K2 Te2 Zn1 in C2/c, No. 15, neutral tellurium vacancy (V_Te), 30-atom simulation cell by DD-r2SCANH → calculated widest gap near the Fermi level 2.755 eV, calculated gap between filled and empty levels 2.755 eV; vs experimental value: undoped K2 Te2 Zn1 (Ibam): band gap = 3.0 eV (powder, optical)
Bi1 Ca2 Mn1 O6 in C2/m, No. 12 by PBEsol+DMFT (remark: not the ground state) → largest lasting moment of a d shell in the paramagnet 3.145 μB, largest instantaneous moment of a d shell 3.344 μB
N3 Nb2 Zr1 in P-6m2, No. 187, neutral nitrogen vacancy (V_N) (site 2 of 3), 48-atom simulation cell by r2SCAN+rVV10 → density of states within about 0.4 eV of the Fermi level 0.354 states/eV per atom
(1 0 0)-oriented Be1 Cd4 Te5 surface in Imm2, No. 44, film thickness 6.7 Å by DFT-PBEsol → surface energy 0.29 J/m²
Sc4RuZn in P4/mmm, (101) surface, 12.4 Å film by hybrid DFT (HSE06) → work function 2.87 eV
Al3 Ru4 Ti1 in I4/mmm, No. 139, neutral titanium vacancy (V_Ti), 32-atom simulation cell by mBEEF → density of states within about 0.4 eV of the Fermi level 0.822 states/eV per atom
Ag2ZnSnS4 in I-42m, Ti substituting for Sn, 1 in 4 by DFT (r2SCAN) → substitution energy -2.65 eV
In4 S2 Se3 Te1 in Pm, No. 6, 2D sheet, 1-layer slab by SG4 (remark: doubtful: it includes the strain energy of another functional's geometry) → formation energy -0.42 eV per atom